Computed values

Crystal & Space group & System & Theory & Remark & Calculated minimum direct energy gap [eV] & observed \\
\hline
PbSiS4 & I-4, tetragonal & at 1.5 GPa & DFT-PBEsol & - & 0.811 & - \\
W2MoO9 & Cmmm, orthorhombic & - & LAK & - & 1.501 & - \\
AgTaO3 & R-3c & +0.75% uniaxial strain along [0001] & DFT-HSE06 & - & 3.259 & - \\
PbWO4 & I41/amd, tetragonal & - & DFT (LDA) & - & 3.634 & PbWO4 (I41/a): optical gap 4.2 eV (room-temperature reflectance maximum) \\
In2AlSbAs2 & I-4m2, tetragonal & -3% biaxial strain in the (001) plane & DFT-r2SCAN & - & 0.271 & - \\
β-quartz GeO2 & - & - & GLLB-SC & - & 5.752 & GeO2 (rutile, P42/mnm): band gap 4.6 eV \\
Ga2InP3 & P3m1, trigonal & -1.5% biaxial strain in the (0001) plane & GW (G0W0 from PBE) & - & 1.748 & - \\
Ru4Ge3Si & R3, rhombohedral & +2% biaxial strain in the (0001) plane & HSE06@PBE & doubtful: the step to a band edge, which was taken from another method's bands, may not hold here & 0.289 & - \\
Zn5Se2Te3 & I-4m2 & - & DFT (LDA) & - & 0.991 & - \\
HfO2 & P42/nmc & +1.5% shear strain between [001] and [100] & HSE06@PBE & - & 6.594 & unstrained HfO2 (monoclinic, P21/c): smallest direct gap 5.61 eV (powder, 300 K, diffuse reflectance) \\
MgCd3S2Te2 & P3m1, trigonal & on the lattice of MgZn3S2Te2 & PBE0 & - & 1.950 & - \\
MgSc2C2 & P-6m2, hexagonal & -0.5% biaxial strain in the (0001) plane & DFT-HSE06 & - & 0.677 & - \\
In2GeSiO7 & Cm, monoclinic & - & mBJ & - & 4.819 & - \\
Hf2GeSiO8 & Cmmm & - & DFT-r2SCAN & - & 2.103 & - \\
PbBr2 & Cmce & - & DFT-PBE & - & 2.528 & PbBr2 (Pnma): band gap 4.1 eV (8 K, two-photon excitation spectroscopy) \\
W3MoS7Se & P3m1 & - & r²SCAN+rVV10 & - & 1.494 & - \\
InGaAl2N4 & I-4, tetragonal & +2.4% uniaxial strain along [100] & DFT (LDA) & - & 2.172 & - \\
10H-SiC & P3m1, trigonal & -2.4% uniaxial strain along [0001] & optB88-vdW & - & 3.272 & unstrained SiC (3C, F-43m): smallest direct gap 6.0 eV (298 K) \\
chalcopyrite AgAlTe2 & - & +1.6% biaxial strain in the (001) plane & rev-vdW-DF2 & - & 0.973 & unstrained AgAlTe2 (I-42d): band gap 2.27 eV (300 K, room-temperature measurement quoted from Tell et al.) \\
Sr2ZrTiO6 & P4mm & - & DFT-HSE06 & - & 3.812 & - \\
PbHfO2S & P4/mmm, tetragonal & at 10 GPa & HSE06@PBE & - & 1.812 & - \\
Pb2AsTaO6 & Amm2, orthorhombic & - & GLLB-SC & - & 2.505 & - \\
CdSnO2 & I4mm, tetragonal & on the lattice of ZnSnO2 & DFT-PBE & - & 1.018 & - \\
TiPtS4 & P2/m, monoclinic & - & DFT (LDA) & - & 0.284 & - \\